Calculated properties

We ran AM05 on MgMnTe2 (space group Cm) and found that its largest local magnetic moment (spin contribution) is 4.279 μB.
We ran PBE on Zr6Co16Ga6Al (space group Fm-3m) and found that its largest local magnetic moment (spin contribution) is 0.460 μB.
When Co₂Zn₂In₂O₇ (space group P6₃/mmc) is calculated with r²SCAN, the largest local magnetic moment (spin contribution) is 2.660 μB.
When HfTi₂VS₈ (space group Pmmm) (biaxial ε_∥ = -1%, (100) plane) is calculated with PBE, the largest local magnetic moment (spin contribution) is 1.015 μB, the E_strained − E_unstrained is 1.562 meV per atom and the average of the two in-plane principal stresses (tension taken as positive) is -1.300 GPa.
We ran PBEsol on Ag2MnSnS4 (space group I-42m) (+2% biaxial strain in the (001) plane) and found that its largest local magnetic moment (spin contribution) is 4.108 μB, its E_strained − E_unstrained is 2.629 meV per atom and its average of the two in-plane principal stresses (tension taken as positive) is 0.966 GPa.
We ran AM05 on Rb2MnSe2 (space group Ibam) (-1.2% biaxial strain in the (100) plane) and found that its largest local magnetic moment (spin contribution) is 4.391 μB.
We ran r²SCAN on FeB₂O₄F (space group P1) and found that its largest local magnetic moment (spin contribution) is 4.150 μB.
When V₂CrO₃F₃ (space group P2₁) is calculated with PBE+U, the largest local magnetic moment (spin contribution) is 2.980 μB.
We ran PBEsol on AgCrS2 (space group C2/m) and found that its largest local magnetic moment (spin contribution) is 2.592 μB. In the lab, AgCrS2 (R3m) shows an ordered moment of 2.66 μB (for Cr, at 1.5 K, by neutron diffraction, on a powder).
We ran HSE06 on C1b MnPtSb and found that its largest local magnetic moment (spin contribution) is 4.287 μB. Experiment gives it an ordered moment of 4.02 μB (for Mn, XMCD sum rules).
When KEuHfMoO₆ (space group F4̄3m) is calculated with PBEsol, the largest local magnetic moment (spin contribution) is 6.681 μB.
We ran PBE on AuFeV₂O₇ (space group C2) ((001) in-plane biaxial strain of +1.5%, no out-of-plane cell relaxation) and found that its largest local magnetic moment (spin contribution) is 3.931 μB, its E_strained − E_unstrained is 2.151 meV per atom and its average of the two in-plane principal stresses (tension taken as positive) is 2.034 GPa.